Simulation summary

With DFT (r2SCAN), we obtain for CdMgTe2 (P3m1) a formation enthalpy of -0.81 eV atom⁻¹.
With DFT-LDA, we obtain for HgP4 (P21/c) a formation enthalpy of 0.02 eV atom⁻¹.
With DFT (PBE), we obtain for Al2SnO5 (P-1) a formation enthalpy of -2.36 eV atom⁻¹.
Calculations on orthorhombic KLaZr2O6 (Pmm2) with MACE-MPA-0+D3(BJ) (machine-learned potential) yield a formation enthalpy of -3.38 eV atom⁻¹.
Calculations on trigonal WMo3N4 (P3m1) (P3m1 order with 12% unlike pairs) with DFT (PBE) (remark: doubtful: it includes the strain energy of another functional's geometry) yield a formation enthalpy of -0.39 eV atom⁻¹.
With DFT (PBEsol), we obtain for tetragonal In4AlP2As3 (I-4m2) a formation enthalpy of -0.24 eV atom⁻¹.
Calculations on orthorhombic indium monosulfide (started as Pnnm) with DFT (PBEsol) yield a formation enthalpy of -0.55 eV atom⁻¹. Experiment gives it a formation enthalpy of -133.9 kJ/mol (298 K).
With PET-MAD-S 1.6 (machine-learned potential), we obtain for ScB5P6 (Amm2) (remark: doubtful: it includes the strain energy of another functional's geometry) a formation enthalpy of 0.12 eV atom⁻¹.
With WC, we obtain for AlTaO4 (I41md) (remark: doubtful: it includes the strain energy of another functional's geometry) a formation enthalpy of -2.94 eV atom⁻¹.
Calculations on orthorhombic KNaPdF4 (Fmm2) with DFT (PBEsol) (remark: doubtful: it includes the strain energy of another functional's geometry) yield a formation enthalpy of -1.97 eV atom⁻¹.
Calculations on cubic Mg2Si (magnesium silicide) (Fm-3m) with DFT (PBEsol) yield a formation enthalpy of -0.16 eV atom⁻¹. In the lab, Mg2Si (Fm-3m) shows a formation enthalpy of -67 kJ/mol.
With SCAN, we obtain for monoclinic Ta6WB7 (C2/m) (remark: doubtful: it includes the strain energy of another functional's geometry) a formation enthalpy of -0.57 eV atom⁻¹.
Calculations on NbMnSi2 (Pmn21) with DFT (r2SCAN) (remark: doubtful: it includes the strain energy of another functional's geometry) yield a formation enthalpy of -0.36 eV atom⁻¹.
With DFT (PBEsol), we obtain for cubic MoSn (P213) a formation enthalpy of 0.17 eV atom⁻¹.
With DFT (r2SCAN), we obtain for Sr2HfZrO6 (Fm-3m) a formation enthalpy of -3.66 eV atom⁻¹.
Calculations on BaTaNb2O6 (Amm2) with DFT-LDA yield a formation enthalpy of -2.64 eV atom⁻¹.